Q: What does DFT-HSE06 give for the Ti2CSb(10-10) surface (P63/mmc, hexagonal) (5.6-Å-thick slab)?
A: The average DOS within approximately ±0.2 eV of the Fermi level is 0.498 states/eV per atom.

In the lab, HHgOF (P212121) shows a = 4.963, b = 5.92, c = 6.857 Å (diffraction, on the paper's own axes).
Task: estimate the r²SCAN+D3(BJ) result for HHgOF (P212121, orthorhombic).
Answer: a-axis length 4.927 Å, b 5.904 Å and c-axis length 6.904 Å

Task: estimate the DFT (LDA) result for a neutral Cu monovacancy (V_Cu) (site 2 of 2) in Cu2NiSi (I-4m2, tetragonal) (32-site supercell).
Answer: average DOS within approximately ±0.4 eV of the Fermi level 0.442 states/eV per atom

Task: estimate the DFT-HSE06 result for the Bi2YLa(11-20) surface (R-3m, rhombohedral) (6.8-Å-thick slab) (remark: doubtful: it includes the strain energy of another functional's geometry).
Answer: surface formation energy 1.02 J/m2

Task: estimate the MACE-MPA-0 (machine-learned potential) result for Mo substituting for Si (site 2 of 3) in TaSi3C4 (P3m1) (1 in 12).
Answer: ΔE_sub 2.05 eV

Q: What does DFT-PBEsol give for a neutral Y-on-In antisite (Y_In) in InAgScY (F-43m, cubic) (32-atom cell, chemical potentials of the pure elements)?
A: The energy of formation is 2.76 eV.

Q: What does DFT-r2SCAN give for Pd3Pb2Te2 (Pmmn)?
A: The average DOS within approximately ±0.4 eV of the Fermi level is 0.308 states/eV per atom.

Task: estimate the DFT-r2SCAN result for the (001) surface of RhPt3In (Cmcm) (3.9 Å film).
Answer: surface formation energy 1.84 J/m2